DFT results

At the DFT-PBEsol level, CsYIn$_2$Br$_6$ [R3, rhombohedral] (remark: doubtful: two programs disagree under PBEsol) shows a computed minimum direct band gap of 2.827 eV.

Measurements on CuGaO2 (Pna21) find a band gap of 1.47 eV (powder, diffuse reflectance absorption edge). At the DFT-HSE06 level, delafossite CuGaO2 [R-3m] shows a computed minimum direct band gap of 3.797 eV.

At the DFT-HSE06 level, CuAuCdGeTe$_4$ [I-4, tetragonal] (with the lattice vectors of CuAuCdSiTe$_4$) shows a computed minimum direct band gap of 0.408 eV.

At the RS-DDH level, K4SSe [R-3m] shows a computed minimum direct band gap of 4.147 eV.